Within DFT-PBE, double perovskite Gd$_{2}$ZnMnO$_{6}$ is found to have a site magnetic moment (max.) of 6.78 Bohr magnetons, a volume magnetization μ$_{0M}$ of 1.11 T and a lowest energy among non-FM spin configurations, referenced to FM of -8 meV per magnetic atom.
Sr$_{4}$Fe$_{4}$O$_{11}$ (space group Pmm2, No. 25) was studied in DFT (r2SCAN), where its site magnetic moment (max.) equals 3.65 Bohr magnetons, its volume magnetization μ$_{0M}$ equals 0.00 T and its lowest energy among non-FM spin configurations, referenced to FM equals -175 meV per magnetic atom. Measurements on Sr4Fe4O11 (Cmmm) find an ordered moment of 3.55 μB (for Fe, the largest, as the other Fe site stays paramagnetic).
monoclinic H6Li3Mn (space group P2_1/c) was studied in DFT (r2SCAN), where its site magnetic moment (max.) equals 1.53 Bohr magnetons, its volume magnetization μ$_{0M}$ equals 0.30 T and its lowest energy among non-FM spin configurations, referenced to FM equals 4.5 meV per magnetic atom.
Zr$_{2}$Mn$_{2}$BeSn (space group Cmcm, No. 63) was studied in DFT (r2SCAN), where its site magnetic moment (max.) equals 3.38 Bohr magnetons, its volume magnetization μ$_{0M}$ equals 0.00 T, its magnitude of the spin polarisation P at the Fermi energy equals 0.0 % and its lowest energy among non-FM spin configurations, referenced to FM equals -21 meV per magnetic atom.
Within DFT (r2SCAN), Sr2Ca5Ir3N10 (space group P4mm) is found to have a site magnetic moment (max.) of 0.28 Bohr magnetons, a volume magnetization μ$_{0M}$ of 0.04 T, a magnitude of the spin polarisation P at the Fermi energy of 82 % and a lowest energy among non-FM spin configurations, referenced to FM of 1 meV per magnetic atom.
VWCl$_{6}$ (space group P$\bar{3}$1m, No. 162) was studied in r2SCAN+U+rVV10, where its site magnetic moment (max.) equals 1.91 Bohr magnetons, its volume magnetization μ$_{0M}$ equals 0.00 T and its lowest energy among non-FM spin configurations, referenced to FM equals -8.6 meV per magnetic atom.
Within r2SCAN+U, Ni$_{4}$MnO$_{5}$ (space group I4/mmm, No. 139) is found to have a site magnetic moment (max.) of 4.14 Bohr magnetons, a volume magnetization μ$_{0M}$ of 0.00 T and a lowest energy among non-FM spin configurations, referenced to FM of -97 meV per magnetic atom.
Within DFT (r2SCAN), Co2Ga2Se2S3 (space group C2) is found to have a site magnetic moment (max.) of 2.24 Bohr magnetons, a volume magnetization μ$_{0M}$ of 0.00 T and a lowest energy among non-FM spin configurations, referenced to FM of -107 meV per magnetic atom.